Simulation summary

BaPdInAl (space group R3m) by rev-vdW-DF2 => volume 27.4 Å³ per atom
RbInGeBr6 (space group P312, #149) by HSE06 => theoretical band gap 3.08 eV
Sc2S2Te (space group Immm, #71) by PBEsol => mean electron mass 0.51 electron masses
InAlS3 (space group R3c), -3% uniaxial strain along [0001] by PET-OMat-S (machine-learned potential) => energy relative to the unstrained cell 5.553 meV/atom, uniaxial stress, positive in tension -3.021 GPa
cobalt monoboride (CoB) (space group Cmcm, #63), +3.38% shear strain between [010] and [100] by MACE-MPA-0 (machine-learned potential) => energy relative to the unstrained cell 4.477 meV/atom, shear stress 5.388 GPa
CsNbOBrCl3 (space group P1, #1), on the lattice of CsVOBrCl3 by DD-r2SCANH => theoretical band gap 4.75 eV
KHgBiBr3Cl3 (space group P1) by MACE-MPA-0 (machine-learned potential) => energy of formation -1.15 eV per atom
SrPtBi2 (space group Cmmm) by PET-OMAD-S (machine-learned potential) (remark: without LO-TO splitting) => top optical phonon 154 cm⁻¹
Li2Be2PAs (space group P-6m2, #187) by r²SCAN => mean lattice thermal conductivity at 300 K 4.375 W/(m K), lattice thermal conductivity across the c axis at 300 K 6.078 W/(m K), lattice thermal conductivity along the c axis at 300 K 0.971 W/(m K), mean lattice thermal conductivity at 300 K with a single isotope of each element 4.402 W/(m K)
AgAlSn (space group F-43m, #216), on the lattice of PtAlSn by PBEsol => density of states within about 0.2 eV of the Fermi level 0.285 states/eV per atom, mean Fermi velocity 10.84 10⁵ m/s, Drude plasma energy (mean over directions) 6.825 eV, resistivity times mean free path, ρλ (mean over directions) 12.02 10⁻¹⁶ Ω m²
Sr2BiSbO6 (space group R-3, #148) by PBEsol => elastic Debye temperature 337.8 K
TiAuIn (space group P6_3/mmc, #194) by PET-OMat-S (machine-learned potential) (remark: without LO-TO splitting) => top optical phonon 188 cm⁻¹
lead dioxide (PbO2) (space group I4_1/amd, #141), +3% biaxial strain in the (100) plane by MVS => theoretical smallest direct gap 0.528 eV
SrMgNBr (space group R-3m, #166) by LDA (remark: without LO-TO splitting) => top optical phonon 520 cm⁻¹
GeSi5C6 (space group P-4m2, #115) by r²SCAN => energy of formation -0.24 eV per atom
Ta2Mo3N5 (space group P-6m2, #187) by PBEsol => density of states within about 0.2 eV of the Fermi level 0.415 states/eV per atom, shear modulus (Hill average) 200.2 GPa, Young's modulus (Hill average) 508.1 GPa, elastic constant C11 645.9 GPa, elastic constant C12 173.9 GPa, elastic constant C13 230.2 GPa
VTeSe (space group P2/m, #10) by r²SCAN => net moment 0.40 μB per atom
antiperovskite Ca3AuN by r²SCAN => density of states within about 0.2 eV of the Fermi level 0.499 states/eV per atom
Ta3Au2 (space group I4/mmm, #139) by r²SCAN => density of states within about 0.2 eV of the Fermi level 0.584 states/eV per atom
VCuAu2 (space group I-4m2, #119) by HSE12s (remark: not the ground state) => net moment 0.86 μB per atom
ZrNi4Ga (space group F-43m) by PBEsol => bulk modulus 192 GPa
chalcopyrite zinc tin arsenide, -2.4% uniaxial strain along [001] by HSE06 (remark: without LO-TO splitting) => top optical phonon 237 cm⁻¹
Mg3Hf3NiPd5 (space group Cmm2, #35) by SevenNet-l3i5 (machine-learned potential) => energy of formation -0.66 eV per atom
GaAl3P3As (space group Pm) by HSE06 (remark: without LO-TO splitting) => top optical phonon 438 cm⁻¹
CuAsTe (space group P-3m1, #164) by optB86b-vdW => density of states within about 0.2 eV of the Fermi level 0.340 states/eV per atom
PbSn2ZnS4 (space group Cm, #8), -1.5% biaxial strain in the (100) plane by PBEsol => energy relative to the unstrained cell 1.908 meV/atom, mean in-plane stress, positive in tension -0.855 GPa
palladium (Pd) by optB86b-vdW => density of states within about 0.2 eV of the Fermi level 2.254 states/eV per atom, mean Fermi velocity 2.873 10⁵ m/s, Drude plasma energy (mean over directions) 7.253 eV, resistivity times mean free path, ρλ (mean over directions) 4.224 10⁻¹⁶ Ω m² [lab value: plasma energy 5.5 eV]
In2Si2S3O3 (space group P1) by PBEsol (remark: without LO-TO splitting) => top optical phonon 853 cm⁻¹
ordered Ba2Zn0.5Cd0.5 (space group Cmmm, #65), -1.5% biaxial strain in the (001) plane by PET-OMat-S (machine-learned potential) => volume 44.8 Å³ per atom
HfPt2Cu (space group P4/mmm, #123) by GAM => lowest optical phonon at the zone centre (negative if imaginary) 114.9 cm⁻¹
epsilon-indium monoselenide by HSE06+D3(BJ) (remark: doubtful: it includes the strain energy of another functional's geometry) => energy of formation -0.59 eV per atom [lab value: InSe (R3m): formation enthalpy -118 kJ/mol (at 298 K)]
TaSi3CGe3 (space group Pmm2, #25) by SCAN => density of states within about 0.2 eV of the Fermi level 0.356 states/eV per atom